Computed values

crystal; space group; system; theory; V/N [Å³/atom]; experiment
Sr2HfSnO6; I4/m; -; WC; 13.5; -
monoclinic Pb5Sn5S6Te4; Cm, #8; -; PBEsol; 27.9; -
monoclinic Sn2OF2; C2/m, #12; -; LDA; 17.2; volume 18.87 Å³/atom (diffraction)
trigonal In5Al3N4P4; P3m1, #156; biaxially strained by +1% in the (0001) plane; PBE; 19.1; -
orthorhombic Tl2ZnCrF7; Ima2, #46; -; PBE+U; 16.2; -
cubic NiSc; Pm-3m, #221; -; rSCAN; 15.6; volume 15.94 Å³/atom (diffraction)
trigonal Ti3W3Al2C4; P-3m1, #164; -; PET-OMat-S (machine-learned potential); 12.5; -
tetragonal CdBi2; I4_122, #98; -; r2SCAN; 35.0; -
Ni11Ge2Te4; P4mm; -; rVV10; 16.0; -
Ta3WMo2; Amm2; -1.5% uniaxial strain along [010]; PBEsol; 16.3; -
orthorhombic NaLuMn2O6; Pmn2_1, #31; -; PBE+U; 10.4; -
hexagonal NbC; P6_3mc, #186; at 10 GPa; PBE; 12.1; NbC (Fm-3m) at ambient pressure: volume 11.16 Å³/atom (diffraction)